r2SCAN, for its lowest face gives tetragonal magnesium manganite a surface energy of 0.92 J/m² and an ionisation energy of the face of 4.85 eV.
DFT-PBEsol predicts that HfZnAl in Imma has a volume of 16.3 Å³ per atom.
the study of adsorption in HSE06+D4 (starting from r2SCAN+rVV10's structures) gives the (01-12) surface plane of rhombohedral Cs2PbNb6Cl18 in R-3, rhombohedral an adsorption energy of CO by HSE06+D4 of -0.25 eV.
DFT-r2SCAN gives monoclinic Mn2Fe3Al4 in C2/m, monoclinic (remark: the magnetic order is undecided) a magnetic moment of 1.02 μB per atom.
DFT-r2SCAN predicts that the (010) surface plane of orthorhombic Sr2Cu5Al5 in Amm2, orthorhombic has an adsorption energy of H by r2SCAN of -0.767 eV.
DFT-r2SCAN predicts that orthorhombic TiAl5 in Cmmm, orthorhombic has a surface energy of the lowest termination of the easiest face of 0.89 J/m² and a work function of the lowest termination of the easiest face of 4.13 eV.
DFT-r2SCAN gives the (012) surface plane of orthorhombic Ti4CN2 in Cmcm, orthorhombic a surface energy of 2.16 J/m².
r2SCANh predicts that CdSn7Nb8O28 in C2 has a formation energy of -2.26 eV per atom.
DFT-r2SCAN predicts that the (001) surface plane of monoclinic Rh4GeSb3 in Pm, monoclinic has a surface energy of 1.15 J/m².
DFT-r2SCAN gives monoclinic SrCaCrNbO6 in Pc, monoclinic a largest atomic moment of 2.34 μB, a magnetisation of 0.00 T and a lead of parallel spins over the best other order of -25 meV per magnetic atom.
DFT-r2SCAN gives monoclinic ZnPSeS2 in C2/m, monoclinic a density of 3.60 g/cm³, an energy above competing phases of 14 meV/atom and a cohesive energy of 3.13 eV/atom.
r2SCAN, for its lowest face predicts that monoclinic CrWO4 in C2/m, monoclinic has a surface energy of 1.46 J/m² and an ionisation energy of the face of 4.16 eV.
DFT-r2SCAN predicts that TeO3 in R-3c has a volume of 11.5 Å³ per atom. Measurements on it find a volume of 11.35 Å³/atom (diffraction).
DFT-r2SCAN gives the (10-12) surface of Hf2TiC3 in P-3m1 an adsorption energy of CO by r2SCAN of -1.739 eV.
r2SCAN+rVV10 gives the (0001) surface plane of rhombohedral Pd4H3 in R-3m, rhombohedral a surface energy of 0.93 J/m².
r2SCAN0 predicts that cubic Mg31ZnO32 in Pm-3m, cubic has a formation energy of -2.97 eV per atom.